Simulation summary

optB86b-vdW gives cubic perovskite SrNbO3 (space group Pm-3m) a theoretical band gap Eg of 0.00 eV.
r²SCAN predicts that BaGe3Te4 (space group Pm) ((100) plane strained biaxially by +0.75%) has a hole effective mass (harmonic mean over directions) of 0.394 m₀, a total energy per atom referenced to zero strain of 0.434 meV/atom and an average in-plane stress (tensile positive) of 0.290 GPa.
GGA-PBEsol predicts that Ag2GeS3 (space group Imm2) has an average volume per atom of 21.6 Å³/atom. Experiment gives Ag2GeS3 (Cmc21) a volume of 22.06 Å³/atom (diffraction).
HSEsol predicts that ZrTaSnSe6 (space group Cm) has a theoretical band gap Eg of 0.00 eV.
GGA-PBEsol gives HfCuGa (space group P-62m) an average volume per atom of 15.5 Å³/atom.
TASK gives Sn2SiGe3Se12 (space group P1) a theoretical band gap Eg of 2.03 eV.
GGA-PBEsol predicts that manganese(III) sulfide (space group R-3c) has a D_calc of 4.749 g/cm³, a mean nearest-neighbour distance of 2.269 Å, a lattice parameter along the a axis of 5.674 Å, a lattice parameter c of 15.51 Å and a mean S-site bond distance (CN = 4) of 2.283 Å.
BLYP predicts that Ti2Co5NiAl4 (space group I4/mmm) (uniaxial strain ε = +1% along [001]) has a density of states N(E) averaged over approximately EF ± 0.4 eV of 0.688 states/eV per atom.
SevenNet-0 (machine-learned potential) predicts that TaNiGe (space group P-62m) has an average volume per atom of 14.4 Å³/atom.
HSE predicts that Ta4AlSn (space group I422) has an average volume per atom of 18.2 Å³/atom.
r²SCAN+rVV10 gives tungsten hexachloride (space group R-3) (remark: doubtful) a hole effective mass (harmonic mean over directions) of 1.331 m₀.
r²SCAN gives Ni2PtCu4Al3 (space group P3m1) (at 16 GPa) a lattice parameter along the a axis of 3.891 Å, a lattice parameter c of 9.595 Å, a D_calc of 8.546 g/cm³, a mean nearest-neighbour distance of 2.321 Å, a shortest Pt–X distance (X in the first shell) of 2.485 Å and a maximum first-shell bond length around platinum of 2.854 Å.